Computed values

ZrTi2N3 (P-3m1), P = 2.5 GPa
functional: DFT-LDA
density of states within about 0.2 eV of the Fermi level: 0.341 states/eV per atom

FeMnNi2 (P3m1), same cell size and shape as FePtNi2
functional: DFT (PBE)
Drude plasma energy (along c): 3.992 eV
resistivity times mean free path, ρλ (mean over directions): 9.928 10⁻¹⁶ Ω m²
resistivity times mean free path, ρλ (in the basal plane): 8.059 10⁻¹⁶ Ω m²
resistivity times mean free path, ρλ (along c): 18.51 10⁻¹⁶ Ω m²

beta-Ga2O3 (C2/m), +2% uniaxial strain along [010]
functional: DFT (PBEsol)
computed smallest direct gap: 2.139 eV
measured: unstrained Ga2O3 (β, C2/m): smallest direct gap 4.9 eV (ARPES)

Na2O (Pn-3m)
functional: PET-OMat-S (machine-learned potential)
bulk modulus: 26 GPa
measured: Na2O (Fm-3m): bulk modulus 55.6 GPa (synchrotron powder X-ray diffraction in a diamond anvil cell)

Sr2HfRuO6 (P4/mmm)
functional: DFT-LDA
remark: doubtful
energy of formation: -2.90 eV/atom

ordered InP0.5As0.5 (Cm)
functional: DFT (PBE)
density: 4.975 g/cm³
mean distance to the nearest neighbour: 2.607 Å
lattice constant a: 14.24 Å
lattice constant b: 4.293 Å
lattice constant c: 7.442 Å
β of the conventional cell: 100.0 °

RuNiAl4 (R-3m)
functional: DFT (PBEsol)
energy of formation: -0.34 eV/atom

HfTaC2 (P4/mmm)
functional: DFT (PBEsol)
energy of formation: -0.85 eV/atom